{"compound": "tetragonal ordered Ba0.8Sr0.2FeO3", "space_group": "P4/mmm", "method": "HSE06 hybrid DFT", "calculated energy gap [eV]": 0.00}
{"compound": "Rb2YPuTe4", "space_group": "P2/m", "method": "HSE06 hybrid DFT", "calculated energy gap [eV]": 1.96}
{"compound": "tetragonal BaSr4Cu2N4", "space_group": "P4/ncc", "method": "HSE06 hybrid DFT", "calculated energy gap [eV]": 0.69}
{"compound": "triclinic Sc3CoPt", "space_group": "P-1", "method": "r2SCAN meta-GGA", "calculated energy gap [eV]": 0.00}
{"compound": "LiTlSe2", "space_group": "I-42d", "method": "HSE06 hybrid DFT", "calculated energy gap [eV]": 1.67}
{"compound": "Ca2BN2Cl", "space_group": "R-3m", "experimental value": "Ca2BN2Cl (Pnma): band gap 3.99 eV (powder, diffuse reflectance)", "method": "r2SCAN meta-GGA", "calculated energy gap [eV]": 3.53}
{"compound": "triclinic BaNiScS3", "space_group": "P-1", "method": "HSE06 hybrid DFT", "calculated energy gap [eV]": 1.35}
{"compound": "monoclinic Tl2MnV2Te6", "space_group": "C2/m", "method": "HSE06 hybrid DFT", "calculated energy gap [eV]": 0.00}
{"compound": "orthorhombic ordered GaAl2O5", "space_group": "Pnnm", "method": "HSE06 hybrid DFT", "calculated energy gap [eV]": 5.66}
{"compound": "monoclinic Ba2Ca3Si4", "space_group": "C2/m", "method": "HSE06 hybrid DFT", "calculated energy gap [eV]": 0.00}
{"compound": "hexagonal Ca6PtBi2", "space_group": "P-62m", "method": "r2SCAN+rVV10", "calculated energy gap [eV]": 0.00}
{"compound": "tetragonal Rb2NaFeOF5", "space_group": "I4mm", "method": "r2SCAN+U", "calculated energy gap [eV]": 1.97}
{"compound": "As2Te2O9", "space_group": "Cc", "method": "HSE06 hybrid DFT", "calculated energy gap [eV]": 4.46}
{"compound": "monoclinic K2(OH)Br", "space_group": "P21/m", "method": "HSE06 hybrid DFT", "calculated energy gap [eV]": 5.17}
{"compound": "monoclinic LiMo2SbO8", "space_group": "C2/c", "method": "HSE06 hybrid DFT", "calculated energy gap [eV]": 2.80}
{"compound": "orthorhombic Li2TaN2F", "space_group": "Pmmn", "method": "HSE06 hybrid DFT", "calculated energy gap [eV]": 2.76}